Crystal  Symmetry  measured  Theory  Elastic modulus C33 [GPa]  Elastic modulus C44 [GPa]  Elastic modulus C66 [GPa]
cubic perovskite strontium germanate  -  -  LDA  349  159  159
fluorite-type strontium chloride  -  C44 = 9.72 GPa (195 K, ultrasonic pulse echo)  rev-vdW-DF2  73.0  9.4  9.4
AlB2-type VB2  P6/mmm  -  HSEsol  594  262  323
delafossite palladium cobaltate  R-3m  -  optB86b-vdW  546  57.8  98.3
orthorhombic perovskite sodium manganese trifluoride  -  -  B3LYP  95.6  22.9  26.3
zinc-blende CdSe  F-43m  -  HSEsol  68.3  24.6  24.6
B2 MgY  Pm-3m  C44 = 39 GPa  revPBE+D3  53.6  42.9  42.9
cesium manganese bromide  P6_3/mmc  C33 = 39.3 GPa (single crystal, 298 K, ultrasonic phase comparison), C44 = 2.9 GPa (single crystal, 298 K, ultrasonic phase comparison)  optB86b-vdW  42.9  4.8  10.7
YBCO-124 (Ba2YCu4O8)  -  -  optB86b-vdW  189  15.8  54.8
cesium silver bismuth chloride double perovskite  -  C44 = 8.6 GPa (give or take 1, at 293 K, by Brillouin light scattering, on a single crystal)  vdW-DF-cx  48.7  8.6  8.6
CsCl-type TlBr  Pm-3m  C44 = 7.56 GPa (cubic, single crystal, 293 K)  BLYP  31.0  1.5  1.5
trippkeite (copper(II) metaarsenite)  -  -  revPBE+D3  141  2.9  26.9
cadmium chromium selenide spinel  -  -  PBE  89.1  32.8  32.8
CeSn3  Pm-3m  -  RPBE  80.3  38.3  38.3
TiBe12  I4/mmm  -  r²SCAN+D3  326  146  130
B6O  R-3m  -  PBE  458  178  230
BaO11V6  P6_3/mmc  -  revPBE+D3  285  91.3  94.6
AsCeRh  Pnma  -  PBE+D3  224  53.8  47.9
AlNTi2  P6_3/mmc  -  MS2  309  140  134
ZnCr2O4  Fd-3m  -  BLYP  244  78.8  78.8
B1 sodium fluoride  -  C44 = 28.99 GPa (NaCl structure, single crystal, 4.2 K, adiabatic)  PBEsol  102  27.2  27.2
NaCl-type ytterbium monosulfide  -  -  r²SCAN+rVV10  193  42.5  42.5
diaspore (AlO(OH))  Pnma  -  PBEsol  275  93.9  128
cadmium orthosilicate  Fddd  -  MS2  275  24.0  40.0